Simulation summary

HSE06 + SOC predicts that electrons as charge carriers in La2MgPdO6 [#14] has a highest power factor over relaxation time (300 K) of 14 ×10¹⁰ W/(m K² s), a highest power factor over relaxation time (600 K) of 30 ×10¹⁰ W/(m K² s) and a highest power factor over relaxation time (900 K) of 37 ×10¹⁰ W/(m K² s).
r²SCAN gives Ti2GeO6 [#136] (remark: has imaginary modes) an electronic permittivity of 5.96, a refractive index of 2.44, a birefringence of 0.194, a reflectance below the gap of 0.175, an electronic polarisability of 13.5 Å³ per formula unit and a highest polar longitudinal frequency of 798 cm-1.
HSE06 + SOC gives p-type conduction in half-Heusler ScNiSb [#216] a highest power factor over relaxation time (300 K) of 7.1 ×10¹⁰ W/(m K² s), a highest power factor over relaxation time (600 K) of 24 ×10¹⁰ W/(m K² s) and a highest power factor over relaxation time (900 K) of 44 ×10¹⁰ W/(m K² s).
r²SCAN gives Na3AlH6 [#14] a volume of 11.2 Å³ per atom. When Na3AlH6 (P21/c) is measured, the volume is 11.48 Å³/atom (diffraction).
r²SCAN predicts that Th2N2Te [#139] (calculated at 600 K) has a median speed (heat carriers along the best direction) of 1.9 km/s and a median lifetime (heat carriers along the best direction) of 4.1 ps.
r²SCAN gives Sr6Y2Al4O15 [#5] an elastic constant (C46) of 3.9 GPa.
HSE06 + SOC gives electrons in Mg14CdZnO16 [Pmmm] a highest power factor over relaxation time (300 K) of 2.4 ×10¹⁰ W/(m K² s), a highest power factor over relaxation time (600 K) of 6.8 ×10¹⁰ W/(m K² s) and a highest power factor over relaxation time (900 K) of 12 ×10¹⁰ W/(m K² s).
r²SCAN + SOC predicts that LaPdScSe3 [P21/m] (remark: The undoped crystal's own electrons and holes change the coefficient by 10 μV/K or more up to 10²⁰ per cm³ at 300 K, up to 10²⁰ at 600 K and up to 10²⁰ at 900 K, and the second set's often at heavier doping and lower temperature too. Those values, of which some even have their sign reversed, hang on the overlap, and on giving electrons and holes the same relaxation time. r2SCAN can close a real gap. HSE06 gives these bands a gap of 0.21 eV) has a undoped conductivity over relaxation time (best conducting, 300 K) of 4.9 ×10¹⁸ per Ω m s, a undoped conductivity over relaxation time (best conducting, 600 K) of 8.5 ×10¹⁸ per Ω m s, a undoped conductivity over relaxation time (best conducting, 900 K) of 12 ×10¹⁸ per Ω m s, a undoped conductivity over relaxation time (second, 300 K) of 3.7 ×10¹⁸ per Ω m s, a undoped conductivity over relaxation time (second, 600 K) of 6.7 ×10¹⁸ per Ω m s and a undoped conductivity over relaxation time (second, 900 K) of 10 ×10¹⁸ per Ω m s.
HSE06 + SOC predicts that ScSe2 [#12] has a undoped Seebeck coefficient (900 K) of -224 μV/K.
r²SCAN+rVV10 predicts that stannite Cu2CdSiTe4 [I-42m] (at 600 K) has a cubic forces at classical thermal displacements percent of harmonic of 30, a four phonon percent of heat carrying phonons scattering of 29 and a tunnelling percent of conductivity of 5.
r²SCAN+rVV10 and r²SCAN gives Ba5In4Te4S7 [#44] an elastic constant (C44) of 9.2 GPa, an elastic constant (C55) of 18.9 GPa and an elastic constant (C66) of 24.4 GPa.
r²SCAN+U gives Cu3MgFe2O8 [#166] a volume of 10.2 Å³ per atom.